First-principles data

Task: estimate the optB88-vdW result for a neutral Cu(Sn) center in SnCuO2 (space group P4mm, tetragonal) (32-atom cell, chemical potentials of the pure elements) (remark: doubtful: it includes the strain energy of another functional's geometry).
Answer: ΔEf 1.86 eV

Task: estimate the PBEsol result for RuNiAl3(100) (space group I4mm, tetragonal) (10.7-Å-thick slab).
Answer: mean distance to the closest neighbouring atom 2.470 Å, film thickness measured between the outermost atomic centers 9.523 Å and shortest interatomic distance 2.340 Å

Q: What does PBE give for ScTaO4 (space group C2/m, monoclinic) (remark: doubtful: it includes the strain energy of another functional's geometry)?
A: The formation energy from the elements is -3.19 eV per atom.

Task: estimate the LDA result for Sn2Ge2SeS2Te (space group Pm).
Answer: K0 39 GPa

Task: estimate the PBE result for an Au(Rh) center in RhPt2 (space group P-3m1, trigonal) (biaxially strained by +1.5% in the (0001) plane ({111} in cubic notation), substituted fraction 1/9) (remark: doubtful: the average over energy may be far from the value at the Fermi level itself, and can even change the other way).
Answer: average DOS within approximately ±0.4 eV of the Fermi level 1.660 states/eV per atom

Q: What does PW91 give for Cu3Au-type Ni3Mn(111) (4.0-Å-thick slab) (remark: doubtful: it includes the strain energy of another functional's geometry)?
A: The surface energy σ is 2.35 J/m^2.

Task: estimate the PW91 result for ZrWSi(010) (space group Ima2, orthorhombic) (9.4-Å-thick slab).
Answer: electron work function 3.08 eV

Q: What does HSEsol give for zinc-blende Si0.5Ge0.5(110) (space group F-43m, cubic) (9.9 Å layer with hydrogen surface passivation)?
A: The IP is 4.98 eV.

Task: estimate the r2SCAN result for CsKH2F4 (space group I422).
Answer: theoretical band-gap energy 7.29 eV

Q: What does PET-OMat-S+D3(BJ) (machine-learned potential) give for ordered Sc0.6Al0.4N(010) (space group Immm, orthorhombic) (6.6-Å-thick slab)?
A: The surface energy σ is 1.57 J/m^2.

Q: What does PBE+D3(BJ) give for a P(S) center in WS2 (space group P63/mmc, hexagonal) (1-in-16 replacement)?
A: The substitution energy E_sub is 1.82 eV.

Q: What does PBEsol give for a neutral V(Zn) center (site 3 of 3) in ordered Hg0.5Zn0.5Se (space group P3m1, trigonal) (36-atom cell, chemical potentials of the pure elements)?
A: The ΔEf is 2.81 eV.

Q: What does PBE give for In6Ga4P6Sb3As (space group Pm, monoclinic)?
A: The formation energy from the elements is -0.18 eV per atom.

Task: estimate the LDA result for TiCl4 (space group P2/c, monoclinic).
Answer: formation energy from the elements -1.83 eV per atom

Task: estimate the rev-vdW-DF2 result for a sheet of NiTiCl6 (space group R3) (2 layers).
Answer: max. atomic spin moment ms 1.391 μB

Task: estimate the PBEsol result for PtNi2CuAl6 (space group P3m1, trigonal).
Answer: average DOS within approximately ±0.2 eV of the Fermi level 0.214 states/eV per atom

Task: estimate the r²SCAN+D3(BJ) result for a two-dimensional structure of ScCl3 (space group R-3, rhombohedral) (2-layer-thick film).
Answer: mean distance to the closest neighbouring atom 2.491 Å, height difference Δz between the highest and lowest atoms 8.745 Å and average layer-to-layer distance 5.907 Å

Q: What does PBEsol give for Ba2MgInSiGe (space group Cm, monoclinic)?
A: The formation energy from the elements is -0.42 eV per atom.

Task: estimate the MACE-MPA-0 (machine-learned potential) result for Mg2CdZn2CuO6 (space group Cm).
Answer: formation energy from the elements -1.70 eV per atom

Task: estimate the PBEsol result for wurtzite AlAs(11-20) (8.0-Å-thick slab).
Answer: theoretical band-gap energy 1.62 eV
Experiment gives bulk AlAs (F-43m) a band gap of 2.16 eV.

Q: What does PET-OMat-S (machine-learned potential) give for GaBSb2(11-20) (space group P3m1, trigonal) (4.0-Å-thick slab)?
A: The surface energy σ is 0.37 J/m^2.

Task: estimate the SevenNet-0+D3(BJ) (machine-learned potential) result for a neutral V(Si) center (site 1 of 2) in ordered Ge0.25Si0.75O2 (space group Cmmm, orthorhombic) (24-atom cell, chemical potentials of the pure elements).
Answer: ΔEf 15.32 eV

Task: estimate the PBE result for Si2SnGe (space group Pm).
Answer: mass density 4.149 g/cm3, mean distance to the closest neighbouring atom 2.453 Å, cell length a 7.155 Å, lattice parameter b 4.105 Å, lattice constant c 7.160 Å and angle β between the conventional lattice vectors a and c 109.6 degrees

Task: estimate the PBEsol result for a (110) surface slab of CoCuAl2 (~10 Å thick, outermost Al replaced by Ni).
Answer: mean distance to the closest neighbouring atom 2.397 Å, height difference Δz between the highest and lowest atoms 7.926 Å and nearest-neighbour separation between a substitutional atom and the host film 2.363 Å

Q: What does PBEsol give for an Al(Cd) center in CdB4Sn (space group Pmmm, orthorhombic) (1-in-4 replacement)?
A: The substitution energy E_sub is -0.83 eV.

Q: What does WC give for GaAlO3(0001) (space group R-3, rhombohedral) (8.9-Å-thick slab)?
A: The CBM depth below vacuum is 3.20 eV.

Q: What does r²SCAN+rVV10 give for In6P3SbAs2 (space group P31m, trigonal)?
A: The polycrystalline longitudinal elastic wave velocity vl is 4.371 km/s, the polycrystalline transverse sound velocity is 2.352 km/s and the elastic-constant Debye temperature TD is 258.3 K.

Q: What does PBEsol give for ordered Ta0.5Nb0.5C(11-20) (space group P-6m2, hexagonal) (7.6-Å-thick slab)?
A: The electron work function is 3.88 eV.

Q: What does PET-MAD-S 1.6 (machine-learned potential) give for Nb2C (space group P-3m1, trigonal)?
A: The mean atomic volume is 14.2 Å^3/atom.

Task: estimate the PBE0 result for a neutral Si-on-Ge antisite (site 4 of 4) in Ge4Si (space group Imma) (30-atom cell).
Answer: theoretical widest gap in the density of states around EF 1.518 eV and theoretical E_LUMO − E_HOMO 1.518 eV
When undoped Ge0.8Si0.2 (alloy, Fd-3m) is measured, the band gap is 0.86 eV (single crystal).

Q: What does LDA give for TiVRuC (space group P-3m1)?
A: The average DOS within approximately ±0.4 eV of the Fermi level is 0.695 states/eV per atom.

Task: estimate the rigid-ion Morse (force field) result for SnGeSi2O8 (space group P1, triclinic).
Answer: elastic-constant Debye temperature TD 300.5 K